At the MS2 level, filled skutterudite LaFe4Sb12 shows a cell volume per atom of 22.2 Å³ per atom.
At the GGA-PBEsol level, calcium magnesium orthosilicate olivine shows a calculated smallest valence-to-conduction band separation at the same k-point of 4.68 eV.
At the GGA-PBEsol level, trigonal tellurium shows a cell volume per atom of 32.0 Å³ per atom. In experiments on Te (P3121), the volume is 33.99 Å³/atom (diffraction).
According to revTPSS, AlB2-type tantalum diboride in P6/mmm has a lattice parameter along the a axis of 3.085 angstrom and a unit-cell edge length c of 3.284 angstrom. Experimentally, it has a = 3.098, c = 3.227 Å (AlB2 type).
According to vdW-DF-cx, cubic LaRu4P12 in Im-3 has a stiffness matrix element C33 of 311 GPa, a stiffness matrix element C44 of 105 GPa and a stiffness matrix element C66 of 105 GPa.
At the GGA-PBEsol level, 1T-titanium(IV) sulfide in P-3m1 shows an E_f of -1.35 eV/atom. As measured, TiS2 (P-3m1) has a formation enthalpy of -407 kJ/mol (powder, thermochemical tables of Kubaschewski et al.).
According to PBE0, orthorhombic perovskite strontium zirconium oxide in Pnma has a calculated energy gap of 6.09 eV.
According to rev-vdW-DF2, chalcopyrite CuGaTe2 in I-42d has a cell volume per atom of 27.8 Å³ per atom.
At the rVV10 level, orthorhombic chromium(II) orthosilicate in Fddd shows a μ_spin(Cr) of 2.58 μB.
According to evGW0, CdSc2S4 thiospinel (geometry optimized with r2SCAN) has a calculated energy gap of 2.70 eV. In experiments on it, the band gap is 2.3 eV (spinel).
At the PBE+D3 level, L12 trinickel aluminide shows an E_f of -0.46 eV/atom. As measured, it has a formation enthalpy of -37.6 kcal/mol (Cu3Au type).
According to RPBE, hexagonal Mn5Si3 in P63/mcm has a μ_spin(Mn) of 2.85 μB. Measurements on it find an ordered moment of 2.3 μB (for Mn, the largest of the sites' moments).
At the HISS level, hexagonal Zn2Mo3O8 in P63mc (lattice parameters and atomic positions from r2SCAN+U) shows a calculated smallest valence-to-conduction band separation at the same k-point of 3.50 eV. In experiments on it, the smallest direct gap is 1.9 eV (single crystal, photoelectrochemical photocurrent spectrum).
According to r²SCAN0, orthorhombic Cs2AgVS4 in Fddd has a lattice parameter along the a axis of 5.888 angstrom, a cell length b of 14.111 angstrom and a unit-cell edge length c of 24.394 angstrom. Measurements on it find a = 5.846, b = 13.943, c = 24.241 Å (on the paper's own axes).
According to vdW-DF-cx, Ta4AlC3 in P63/mmc has a compression modulus of 250 GPa. Experimentally, it has a bulk modulus of 260 GPa.
At the revPBE+D3 level, chalcopyrite zinc germanium arsenide shows a lattice parameter along the a axis of 5.640 angstrom and a unit-cell edge length c of 11.136 angstrom. Measurements on ZnGeAs2 (I-42d) find a = 5.67, c = 11.15 Å.
According to PBE0, cubic zirconium tungstate in P213 has a stiffness matrix element C33 of 157 GPa, a stiffness matrix element C44 of 29.8 GPa and a stiffness matrix element C66 of 29.8 GPa. As measured, it has a C44 of 29.4 GPa (0 K, resonant ultrasound).
At the r²SCAN level, tetragonal Sc2Co in I4/mcm shows a cell volume per atom of 18.5 Å³ per atom. Experiment gives it a volume of 19.04 Å³/atom (diffraction).
At the r²SCANh level, AlOCl in Pmmn shows a calculated energy gap of 7.45 eV.
At the an optimally tuned hybrid with spin-orbit coupling level, tetragonal RbPb2Br5 in I4/mcm (after r2SCAN+rVV10 structural relaxation) shows a calculated energy gap of 4.09 eV. Experimentally, it has an optical gap of 3.42 eV (polarized optical absorption edge).
According to r²SCAN+D4, beryllonite (NaBePO4) in P21/c has a cell volume per atom of 10.5 Å³ per atom. In experiments on NaBePO4 (P21/c), the volume is 10.74 Å³/atom (diffraction).
At the SCAN level, orthorhombic potassium trihydrogen selenite in Pbcn shows an E_f of -1.13 eV/atom. In the lab, KH3Se2O6 (Pbcn) shows a formation enthalpy of -1329.1 kJ/mol (polycrystal, 298.15 K, solution calorimetry).
At the r²SCAN+D4 level, monoclinic diantimony pentoxide in C2/c shows a calculated energy gap of 1.42 eV. In experiments on Sb2O5 (phase not stated), the band gap is 3.0 eV (anodic passive film on the metal).
At the MS2 level, tetragonal thorium oxytelluride in P4/nmm shows a lattice parameter along the a axis of 4.114 angstrom and a unit-cell edge length c of 7.495 angstrom. As measured, it has a = 4.117, c = 7.529 Å (100 K, diffraction).
At the revPBE level, tetragonal Cs2Ag2TiS4 in P42/mcm shows a lattice parameter along the a axis of 6.212 angstrom and a unit-cell edge length c of 14.357 angstrom. Experiment gives it a = 6.024, c = 13.566 Å (153 K, X-ray diffraction).
According to BLYP, orthorhombic potassium cyanide in Pmmn has a cell volume per atom of 24.5 Å³ per atom.
At the PBE0 level, RuGa2 in Fddd shows a calculated energy gap of 1.21 eV. As measured, RuGa2 (Fddd) has an optical gap of 0.85 eV (300 K, direct).
According to optB86b-vdW, orthorhombic Cs2ZnGe3Te8 in P212121 has a calculated energy gap of 0.37 eV. Experiment gives it a band gap of 1.07 eV (orthorhombic).
At the revPBE level, Th3P4-type La3Te4 shows an E_f of -1.59 eV/atom.
According to BEEF-vdW, orthorhombic terbium scandate in Pnma has a lattice parameter along the a axis of 5.769 angstrom, a cell length b of 8.011 angstrom and a unit-cell edge length c of 5.488 angstrom. When it is measured, a = 5.73, b = 7.916, c = 5.464 Å (orthorhombic perovskite, Pnma setting, powder X-ray diffraction, on the paper's own axes).
According to optB86b-vdW, tetragonal platinum manganese in P4/mmm has a cell volume per atom of 14.3 Å³ per atom. In the lab, it shows a volume of 14.66 Å³/atom (diffraction).
According to vdW-DF-cx, xenotime-type lutetium orthophosphate has a cell volume per atom of 11.5 Å³ per atom. As measured, LuPO4 (I41/amd) has a volume of 11.45 Å³/atom (diffraction).